InScYN3 (P3m1) by DFT-PBEsol => elastic tensor component C13 97.63 GPa, elastic tensor component C33 342.9 GPa, elastic tensor component C44 88.53 GPa, VRH Poisson's ratio 0.260, longitudinal sound velocity v_l (polycrystalline) 7.160 km/s, v_t (polycrystal) 4.077 km/s
ordered Ba0.5Sr0.5ZrO3 (Pmm2) by DFT-PBE (remark: doubtful) => hole conductivity effective mass (directional harmonic mean) 1.563 m_0
scandium monotelluride (ScTe) (Fm-3m) by DFT (LDA) => mean atomic volume 24 Å3/atom; vs experiment: ScTe (P63/mmc): volume 24.71 Å³/atom (293 K, diffraction)
SnHgCu2S4 (I-4) by DFT-PBE => density 5.422 g/cm3, average nearest-neighbor distance ⟨d_NN⟩ 2.372 Å, unit cell dimension a 5.593 Å, c lattice constant 11.25 Å, mean Hg-site bond distance (CN = 4) 2.594 Å; vs experiment: SnHgCu2S4 (tetragonal, I-42m): density 5.66 g/cm³ (from X-ray cell)